At the MACE-MPA-0 (machine-learned potential) level, Hf2VN3 in I4/mmm shows an incompressibility of 264 GPa. At the PET-OMat-S (machine-learned potential) level, Tl2BiSbTe4 in C2/m shows an incompressibility of 27 GPa. At the vdW-DF-cx level, TaMoTe4 in Pm shows an incompressibility of 53 GPa. According to PET-OMAD-S+D3(BJ) (machine-learned potential), Sn4Se3S5 in Cm has an incompressibility of 43 GPa. According to PET-MAD-S 1.6 (machine-learned potential), HfZr3N4 in C2/m has an incompressibility of 210 GPa. According to DFT (r2SCAN), GaAl5N3As3 in P3m1 has an incompressibility of 108 GPa. According to MEAM (force field), MnFe2CoNi8 in Pmm2 has an incompressibility of 185 GPa. According to DFT-PBEsol, rock-salt zirconium(III) nitride in Fm-3m has an incompressibility of 271 GPa. Experimentally, it has a bulk modulus of 248 GPa.